DFT results

WHfO4 in P2/c by PBE → volume 11.9 Å³ per atom
ferberite (WFeO₄), +2% uniaxial deformation along [001] by PBEsol → lattice constant a 4.614 Å, lattice constant b 5.625 Å, lattice constant c 5.028 Å, density 7.728 g/cm³, mean distance to the nearest neighbour 1.900 Å, shortest distance from W to its first shell of neighbours 1.825 Å [experimental value: WFeO4 (P2/c): a = 4.742, b = 5.716, c = 4.971 Å (single crystal, 300 K, single-crystal XRD, on the paper's own axes); unstrained WFeO4 (ferberite, monoclinic, P2/c): density = 7.52 g/cm³ (X-ray)]
MgGeO₃ in No. 12 by HSE06@PBE → calculated band gap 4.45 eV [experimental value: MgGeO3 (Pbca): optical gap = 5.68 eV (polycrystal, 295 K, diffuse reflectance)]
ordered Ge₁.₅Si₁.₅N₄ in No. 166 by PBEsol → volume 9.1 Å³ per atom
WMo3S7Se in P3m1, +2% biaxial strain in the (0001) plane by PBEsol → calculated band gap 0.21 eV
TiAg intermetallic in No. 221, in the LuAg lattice by WC → elastic constant C12 26.04 GPa, elastic constant C44 31.54 GPa, largest spin moment on one atom 1.204 μB, Poisson's ratio (Hill average) 0.334
ordered In₀.₅Ga₀.₅As₀.₅P₀.₅ in No. 25 by PBEsol → bulk modulus 67 GPa
α-NaS, ε_biax = -2% in the (0001) plane by PET-OMAD-S+D3(BJ) (machine-learned potential) → volume 20.2 Å³ per atom [experimental value: unstrained NaS (R-3m): volume = 26.23 Å³/atom (diffraction)]
molybdenum vanadium nitride (Mo₂VN₃) in No. 36 by r2SCAN → density of states within about 0.4 eV of the Fermi level 0.462 states/eV per atom
Ge₂SiC in No. 156, at p = 16 GPa by r2SCAN → change in volume -13.05 %
HfTiSi2 in Pmc21, -0.75% biaxial strain in the (001) plane by PBE → density of states within about 0.2 eV of the Fermi level 0.282 states/eV per atom, energy relative to the unstrained cell 1.661 meV/atom, mean in-plane stress, positive in tension -2.077 GPa
WMoS2Se2 in P-6m2 by LDA → mean electron mass 0.49 electron masses
ordered Ga₀.₇₅Al₀.₂₅ in No. 139, at p = 8 GPa by PBE → volume 16.4 Å³ per atom
CoCu₂Al intermetallic in No. 65 by PBE → density 7.175 g/cm³, mean distance to the nearest neighbour 2.538 Å, lattice constant a 5.077 Å, lattice constant b 7.403 Å, lattice constant c 2.623 Å, mean distance from the Co site to its 12 nearest neighbours 2.593 Å
Gd₂Au₃In₅ intermetallic in No. 115 by PBE+U → largest spin moment on one atom 6.960 μB
bcc Fe in Im-3m by PBE → density of states within about 0.2 eV of the Fermi level 0.929 states/eV per atom, mean Fermi velocity 4.221 10⁵ m/s, spin polarisation near the Fermi level 45.67 %, largest spin moment on one atom 2.137 μB [experimental value: ordered moment = 2.22 μB (bcc, for Fe, polarised neutron diffraction)]
ordered Sn₀.₇₅Si₀.₂₅O₂ in No. 10 by rigid-ion Morse (force field) → volume 11.0 Å³ per atom
gamma′-AlPt₃ by r2SCAN → volume 14.7 Å³ per atom
titanium vanadium cobalt silicide (TiV₃Co₄Si₄) in No. 6, +0.8% uniaxial deformation along [100] by LDA → density of states within about 0.4 eV of the Fermi level 0.761 states/eV per atom
Ga₂CO in No. 156, at p = 7.5 GPa by PBE → volume 12.2 Å³ per atom
indium aluminum nitride (In₂AlN₃) in No. 36, at p = 5 GPa by SevenNet-0 (machine-learned potential) → volume 13.6 Å³ per atom
Ga3Al4PAs6 in Cm by PBE → energy of formation -0.44 eV per atom
fcc Sn, +2.4% uniaxial deformation along [111] by PET-MAD-S 1.6 (machine-learned potential) → volume 27.4 Å³ per atom [experimental value: unstrained Sn (I41/amd): volume = 27.05 Å³/atom (diffraction)]
strontium aluminum tantalum oxide (Sr₂AlTaO₆) in No. 123, ε_biax = +0.5% in the (001) plane by r2SCAN → energy relative to the unstrained cell 0.714 meV/atom, mean in-plane stress, positive in tension 2.019 GPa
Au2In in I4/mmm, on the lattice of Au2Al by r2SCAN → density of states within about 0.2 eV of the Fermi level 0.223 states/eV per atom, mean Fermi velocity 13.11 10⁵ m/s
aluminum gallium arsenide (Al₂GaAs₃) in No. 119, ε_biax = +3% in the (110) plane by GFN1-xTB (tight binding) → volume 23.0 Å³ per atom
HfSi₄C₅ in No. 160 by PET-MAD-S 1.6 (machine-learned potential) (remark: without LO-TO splitting) → top optical phonon 908 cm⁻¹
SbBiSe2Te in R3m by r2SCAN+D3(BJ) → elastic constant C13 19.08 GPa, elastic constant C33 35.87 GPa, elastic constant C44 18.87 GPa, Poisson's ratio (Hill average) 0.243
ZrGe₃O₈ in No. 21 by WC → calculated smallest direct gap 2.238 eV
CdMnTe2 in P3m1 by PBEsol (remark: not the ground state) → mean electron mass 1.01 electron masses
vanadium titanium carbide (VTiC₂) in No. 187 by PBE → volume 9.6 Å³ per atom
scandium gallium arsenide (ScGaAs₂) in No. 156, at p = 4 GPa by PBE → lattice constant a 4.086 Å, lattice constant c 6.900 Å, density 4.402 g/cm³, mean distance to the nearest neighbour 2.492 Å